Simulation summary

CrUSe4 (P2/m) was studied in r²SCAN+rVV10, where its calculated smallest valence-to-conduction band separation at the same k-point equals 0.81 eV and its calculated electronic band gap Eg with SOC included equals 0.57 eV. La3O3(PO4) (C2/m) was studied in HSE06, where its calculated smallest valence-to-conduction band separation at the same k-point equals 5.57 eV and its calculated electronic band gap Eg with SOC included equals 5.56 eV. Within HSE06, RbKSnO3 (C2/c) is found to have a calculated smallest valence-to-conduction band separation at the same k-point of 3.84 eV, a calculated electronic band gap Eg with SOC included of 3.84 eV and a calculated smallest same-k valence-to-conduction gap with SOC of 3.84 eV. Within HSE06, C14H13BrF4N2O (P-1) is found to have a calculated smallest valence-to-conduction band separation at the same k-point of 4.09 eV and a calculated electronic band gap Eg with SOC included of 4.07 eV. Within HSE06, Ga2Si2O7 (C2/m) is found to have a calculated smallest valence-to-conduction band separation at the same k-point of 5.74 eV and a calculated electronic band gap Eg with SOC included of 5.74 eV. NaTiIO6 (P-31c) was studied in HSE06, where its calculated smallest valence-to-conduction band separation at the same k-point equals 4.04 eV, its calculated electronic band gap Eg with SOC included equals 3.87 eV and its calculated smallest same-k valence-to-conduction gap with SOC equals 4.04 eV. Sr2MnWO6 (P21/c) was studied in HSE06, where its calculated smallest valence-to-conduction band separation at the same k-point equals 3.10 eV and its calculated electronic band gap Eg with SOC included equals 3.02 eV. Within HSE06, BaMn2FeH8 (P-3) is found to have a calculated smallest valence-to-conduction band separation at the same k-point of 3.19 eV. Within r²SCAN+U, K3TiF6 (P-1) is found to have a calculated smallest valence-to-conduction band separation at the same k-point of 2.07 eV. Within HSE06, AgAl2OCl5 (Pbca) is found to have a calculated smallest valence-to-conduction band separation at the same k-point of 4.98 eV and a calculated electronic band gap Eg with SOC included of 4.95 eV. Within HSE06, Cs2TlF5 (C2/m) is found to have a calculated smallest valence-to-conduction band separation at the same k-point of 5.05 eV, a calculated electronic band gap Eg with SOC included of 5.01 eV and a calculated smallest same-k valence-to-conduction gap with SOC of 5.01 eV. BaAl4Se7 (Pc) was studied in HSE06, where its calculated smallest valence-to-conduction band separation at the same k-point equals 3.33 eV and its calculated electronic band gap Eg with SOC included equals 3.32 eV. Within r2SCAN, SmBiW2O9 (Pnma) (remark: 4f levels left out) is found to have a calculated smallest valence-to-conduction band separation at the same k-point of 3.67 eV, a calculated electronic band gap Eg with SOC included of 3.34 eV and a calculated smallest same-k valence-to-conduction gap with SOC of 3.46 eV. Within r²SCAN+rVV10, CsDyMnS3 (Cmcm) (remark: 4f levels left out) is found to have a calculated smallest valence-to-conduction band separation at the same k-point of 2.10 eV. Within HSE06, C13H9CoN5O5 (C2/c) is found to have a calculated smallest valence-to-conduction band separation at the same k-point of 3.95 eV. In experiments on LiCaAlF6 (P-31c), the band gap is 12.65 eV (Li2ZrF6 type) and the band gap is 12.65 eV (single crystal, synchrotron VUV reflection and luminescence excitation spectra). Within HSE06, LiCaAlF6 (P-31c) is found to have a calculated smallest valence-to-conduction band separation at the same k-point of 10.26 eV and a calculated electronic band gap Eg with SOC included of 10.22 eV.